DFT results

* C23H11F5O2S2 [P-1], at a pressure of 0.5 GPa: HSE06+D3(BJ) (remark: doubtful: the cell isn't fully relaxed) volume 10.4 Å³ per atom; vs measured: C23H11F5O2S2 (P-1) at ambient pressure: volume 11.21 Å³/atom (293 K, diffraction)
* Mg2La3In [Cmmm]: MACE-MPA-0 (machine-learned potential) volume 31.0 Å³ per atom
* yttrium oxyiodide (YOI) [R-3m], -1.2% (0001) biaxial strain: r2SCAN+D3(BJ) volume 23.0 Å³ per atom
* ZrCdSi2O7 [C2]: LAK volume 12.6 Å³ per atom
* NiCr3 [Pm-3n]: DFT-PBEsol volume 11.0 Å³ per atom
* CuZn7O8 [P4/mmm], +1% (110) biaxial strain: DFT (r2SCAN) volume 9.8 Å³ per atom
* HgK2SiTe4 [P4/nbm], P-42m atomic arrangement with 100% mixed pairs: SevenNet-0 (machine-learned potential) volume 35.0 Å³ per atom
* Hf4MgN5 [I4/m], [001] axis strained uniaxially by +1.5%: MACE-MPA-0 (machine-learned potential) volume 11.4 Å³ per atom